Computed values

According to LDA, ScN (space group P63mc) (on the lattice of InN) has a bulk modulus of 107 GPa. Experimentally, ScN (Fm-3m) has a bulk modulus of 221 GPa (powder, synchrotron XRD in a diamond anvil cell to 53.9 GPa). At the GGA-PBEsol level, In3AlAs4 (indium aluminum arsenide) (space group Pmm2) shows a bulk modulus of 60 GPa. At the MACE-MPA-0 (machine-learned potential) level, NiSiN2 (space group P3m1) shows a bulk modulus of 147 GPa. At the SevenNet-l3i5 (machine-learned potential) level, YLuF6 (space group P2/m) shows a bulk modulus of 90 GPa. At the LDA level, Si3As4 (space group P-43m) (at the lattice parameters of Ge3As4) shows a bulk modulus of 51 GPa. At the GGA-PBEsol level, Y3GaP4 (yttrium gallium phosphide) (space group Pm-3m) (at the lattice parameters of Y3InP4) shows a bulk modulus of 77 GPa. At the MACE-MPA-0 (machine-learned potential) level, Ga3InSb4 (space group R3m) shows a bulk modulus of 46 GPa. At the EAM (force field) level, fcc nickel shows a bulk modulus of 180 GPa. In the lab, it shows a bulk modulus of 186 GPa (isothermal). According to GGA-PBEsol, SnSi11 (space group P-4m2) has a bulk modulus of 88 GPa. At the GFN1-xTB (tight binding) level, SnSi7 (tin silicide) (space group I-42m) shows a bulk modulus of 86 GPa. At the MACE-MPA-0 (machine-learned potential) level, TiSiC2 (space group P3m1) shows a bulk modulus of 160 GPa. According to GGA-PBEsol, LiSbSe2 (space group R-3m) has a bulk modulus of 43 GPa. According to SevenNet-l3i5 (machine-learned potential), CoMnB2 (cobalt manganese boride) (space group Amm2) has a bulk modulus of 304 GPa. At the RPBE level, HfNbCl6 (hafnium niobium chloride) (space group Fm-3m) shows a bulk modulus of 52 GPa. At the GGA-PBEsol level, the Au-Na compound Au2Na (space group Fd-3m) shows a bulk modulus of 88 GPa. According to SevenNet-0 (machine-learned potential), W5Mo3 (space group P2) has a bulk modulus of 291 GPa.